* rhombohedral Cs$_{4}$MnCl$_{6}$ [R$\bar{3}$c]: r2SCAN+U+rVV10 (remark: the magnetic order is undecided) magnetic moment 0.0 μB per atom
* tetragonal CsAuGeS$_{4}$ [P4$_{2}$/mnm]: HSE06 hybrid DFT calculated energy band gap 2.6 eV
* ZrSn2O4 [C2/m]: r2SCAN+rVV10 magnetic moment 0.0 μB per atom
* Bi3GaSe6 [P-3m1]: r2SCAN+rVV10 magnetic moment 0.0 μB per atom
* monoclinic ZnScNb$_{2}$N$_{5}$ [Cm]: r2SCAN meta-GGA volume per atom 12 Å^3/atom
* monoclinic SrBe(CO$_{3}$)$_{2}$ [C2]: HSE06 hybrid DFT volume per atom 12 Å^3/atom
* hexagonal CoRu$_{2}$S$_{6}$ [P6$_{3}$/mcm]: r2SCAN+rVV10 ΔH$_{f}$ -0.3 eV per atom
* rhombohedral nitrogen(IV) oxide [R$\bar{3}$], (10$\bar{1}$4) surface plane: r2SCAN+rVV10 (remark: perhaps lowered by a distortion) surface energy γ 0.2 J m⁻²
* orthorhombic Nb$_{4}$B [Pmc2$_{1}$]: r2SCAN meta-GGA magnetic moment 0.0 μB per atom
* trigonal Cs$_{3}$Sb$_{2}$Br$_{6}$Cl$_{3}$ [P$\bar{3}$m1], (0001) surface plane: r2SCAN+rVV10 IP 5.7 eV
* hexagonal dicesium sulfide [P6$_{3}$/mmc], (11$\bar{2}$2) surface plane: r2SCAN+rVV10 surface energy γ 0.1 J m⁻²
* triclinic Ga$_{2}$MoO$_{5}$ [P$\bar{1}$]: r2SCAN meta-GGA largest site-resolved magnetic moment 0.92 μB, saturation magnetization 0.00 T, E(lowest non-FM order) − E(FM) -22 meV per magnetic atom
* monoclinic Hg$_{2}$SeS$_{4}$ [C2]: r2SCAN meta-GGA volume per atom 26 Å^3/atom
* NiRh4Bi5 [P4/mmm]: r2SCAN+rVV10 volume per atom 21 Å^3/atom
* γ-magnesium orthogermanate, (100) surface plane: r2SCAN meta-GGA surface energy γ 1.7 J m⁻²
* monoclinic HfFe$_{3}$Ag$_{2}$As$_{4}$ [P2$_{1}$/c]: r2SCAN+rVV10 volume per atom 16 Å^3/atom
* ringwoodite (dimagnesium silicate): AFQMC on the volume (with the RPA's size correction) AFQMC equilibrium volume 9.38 Å^3/atom, AFQMC volume correction 0.2 %, B$_{AFQMC}$ 199 GPa [experiment: volume 9.36 Å³/atom (diffraction), bulk modulus 183 GPa (spinel)]
* monoclinic Sr$_{3}$(O$_{3}$)(O$_{2}$)$_{2}$ [C2]: r2SCAN meta-GGA ΔH$_{f}$ -1.8 eV per atom
* monoclinic AlSn$_{2}$Se$_{5}$F [P2/m]: r2SCAN+rVV10 volume per atom 24 Å^3/atom
* Ba3Mg2In3 [Cmcm], (010) surface: r2SCAN meta-GGA E$_{vac}$ − E$_{F}$ 2.4 eV
* rhombohedral BeMoN$_{2}$ [R3m]: AFQMC on cohesion (against r2SCAN) ΔE$_{coh}$ (AFQMC − DFT) 0.20 eV per atom
* triclinic MgSO$_{4}$·4H$_{2}$O [P1]: r2SCAN+rVV10 density 2.12 g/cm3, decomposition energy (negative if stable) 13 meV/atom, cohesive energy E$_{c}$ 4.02 eV per atom [experiment: MgSO4(H2O)4 (leonhardtite, P21/c): density 2.0071 g/cm³ (X-ray density)]
* monoclinic KNbSe$_{2}$ [P2$_{1}$/m], (10$\bar{1}$) surface plane: r2SCAN+rVV10 surface energy γ 0.3 J m⁻²
* cubic CaPtTe [F$\bar{4}$3m]: r2SCAN+rVV10 rigidity modulus 33 GPa, tensile modulus 86 GPa